Computed values

Q: What does GGA-PBEsol give for Sr$_{2}$SnSe$_{5}$ [P2$_{1}$2$_{1}$2]?
A: The a-axis lattice constant is 12.031 Å, the unit cell dimension b is 16.385 Å and the c-axis length is 8.528 Å.
When it is measured, a = 12.028, b = 16.541, c = 8.611 Å (293 K, diffraction, on the paper's own axes).

Q: What does CAM-B3LYP give for KPb$_{2}$Cl$_{5}$ [P2$_{1}$/c] (at the r2SCAN+rVV10 geometry) (remark: it relaxed far from the starting structure)?
A: The calculated band-gap energy is 7.39 eV.
As measured, it has a band gap of 4.79 eV (monoclinic).